With DFT-LDA, we obtain for YOBr in P4/nmm a theoretical minimum vertical band gap of 4.293 eV.
Calculations on TaBiBa$_2$O$_6$ in #12 with HSE yield a theoretical minimum vertical band gap of 3.533 eV. When TaBiBa2O6 (R-3) is measured, the band gap is 3.2 eV (film, 40 nm, optical absorption).
With r²SCAN, we obtain for CaB2S4 in I4/m a theoretical minimum vertical band gap of 3.192 eV.
With HSE, we obtain for Al$_2$SrCa$_2$As$_4$ in #12 ([001]–[010] shear strain: +4.5%) (remark: doubtful: the run may have ended in a false, metastable or unconverged electronic or spin state) a theoretical minimum vertical band gap of 0.638 eV.
Calculations on TiZrSe$_2$H$_2$Br$_2$ in #160 (biaxially strained by -2.25% in the (0001) plane) with rev-vdW-DF2 yield a theoretical minimum vertical band gap of 1.403 eV.
With HSE, we obtain for weberite-type NbLa$_3$O$_7$ in #62 (biaxially strained by -2.4% in the (100) plane) a theoretical minimum vertical band gap of 4.372 eV and a hole effective mass m$_h$* harmonically averaged over directions of 1.954 m_0.
With GW (G0W0 from PBE), we obtain for ReO3-type ScF$_3$ a theoretical minimum vertical band gap of 11.63 eV.
With mBJ+SOC, we obtain for Al8PAs3Sb4 in C2 a theoretical minimum vertical band gap of 1.738 eV.
Calculations on Na2SrBe2F8 in R-3m (+1.2% shear strain between [11-20] and [1-100]) with HSE yield a theoretical minimum vertical band gap of 9.532 eV, a strain energy E$_s$ of -4.180 meV atom⁻¹ and a shear stress σ$_s$ of 0.174 GPa.
Calculations on Cs$_3$SO$_4$H in #215 (uniaxial ε_[111] = +2%, ε$_⊥$ = 0) with r²SCAN yield a theoretical minimum vertical band gap of 3.438 eV.
With DFT-LDA, we obtain for Ga$_3$InBP$_5$ in #160 a theoretical minimum vertical band gap of 0.197 eV.
Calculations on Sn$_2$H$_2$Cl$_4$ in #14 with HSE yield a theoretical minimum vertical band gap of 4.362 eV and a hole effective mass m$_h$* harmonically averaged over directions of 1.862 m_0.
With r²SCAN+D3(BJ), we obtain for Al$_2$Ca$_2$Te$_5$ in #164 a theoretical minimum vertical band gap of 0.828 eV.
Calculations on GaAs$_5$Se$_6$Te$_3$ in #156 (biaxially strained by +3% in the (0001) plane) with B3LYP yield a theoretical minimum vertical band gap of 1.092 eV.
With DFT-LDA, we obtain for Al$_3$InAs$_2$P$_2$ in #6 a theoretical minimum vertical band gap of 1.443 eV.
Calculations on VZrO$_4$ in #13 (collinear AFM, moments changing sign from one (001) plane to the next) with GGA-PBEsol (remark: doubtful: the gap is so narrow that the bands may be crossed or inverted) yield a theoretical minimum vertical band gap of 0.153 eV.
With evGW0@r²SCAN, we obtain for SnCdK$_2$Cl$_6$ in #146 (fixed K$_2$CdSnBr$_6$ cell) a theoretical minimum vertical band gap of 4.941 eV.
With DD-r²SCANH, we obtain for C$_{18}$H$_{16}$Cl$_2$N$_4$Pd in #2 (under an applied pressure of 1.5 GPa) a theoretical minimum vertical band gap of 5.511 eV.
Calculations on CdPb$_4$S$_3$Se$_2$ in #139 with HSE yield a theoretical minimum vertical band gap of 1.032 eV.
Calculations on TeAsI in #12 with MGGAC yield a theoretical minimum vertical band gap of 1.474 eV.
With HSE, we obtain for In$_2$CF$_2$ in #164 a theoretical minimum vertical band gap of 0.409 eV.
Calculations on Zr$_2$Y$_2$O$_7$ in #227 (uniaxial strain ∥ [001]: +2.4%) with HSEsol yield a theoretical minimum vertical band gap of 4.360 eV.
With PBEsol0, we obtain for Au$_2$MgGeSe$_4$ in #121 a theoretical minimum vertical band gap of 0.637 eV.
Calculations on C$_{10}$H$_{12}$P$_2$O$_8$S$_2$ in #2 with HSE06+D3(BJ) yield a theoretical minimum vertical band gap of 4.321 eV.